r²SCAN+rVV10 predicts that Ba1 F4 Ge1 (P4/nmm, No. 129) has a calculated smallest direct gap of 4.338 eV. DFT-HSE06 gives 2H-CuInO2 (P63/mmc) (+1.6% biaxial strain in the (11-20) plane) a calculated smallest direct gap of 2.270 eV. DFT-PBE predicts that Al1 Li1 O6 Zr2 (Pmm2, No. 25) has a calculated smallest direct gap of 2.471 eV. DFT (LDA) gives As1 B3 P2 (P3m1, No. 156) a calculated smallest direct gap of 2.683 eV. DFT-HSE06 predicts that Cd1 O2 Zn1 (P-4m2, No. 115) has a calculated smallest direct gap of 1.421 eV. HSEsol predicts that Ge2 Sb2 Se5 (Cm, No. 8) has a calculated smallest direct gap of 0.387 eV. DFT-PBE gives Ga3AlO6 (R3) (+4.5% biaxial strain in the (0001) plane, other dimensions held) a calculated smallest direct gap of 2.109 eV. Experimentally, Al0.5Ga1.5O3 (alloy, monoclinic beta, C2/m) has a band gap of 5.15 eV (film, XPS energy loss onset). PBE0@PBE predicts that quartz (silicon dioxide) (P3121, No. 152) (+2% uniaxial strain along [0001]) has a calculated smallest direct gap of 8.684 eV. When unstrained SiO2 (P42/mnm) is measured, the optical gap is 8.75 eV (single crystal, 290 K, optical absorption threshold). DFT-HSE06 gives Mo3 S6 Te2 W1 (Imm2, No. 44) (+3% biaxial strain in the (010) plane) a calculated smallest direct gap of 0.600 eV. DFT-HSE06 gives Al2 Ba1 O6 Ti1 (P4/mmm, No. 123) a calculated smallest direct gap of 1.676 eV. GW (G0W0 from PBE) gives rutile stannic oxide a calculated smallest direct gap of 1.852 eV. Experimentally, SnO2 (P42/mnm) has a band gap of 3.6 eV (tetragonal). HSE06@PBE predicts that Hf1 O6 Sr2 Zr1 (I4/m, No. 87) has a calculated smallest direct gap of 5.849 eV.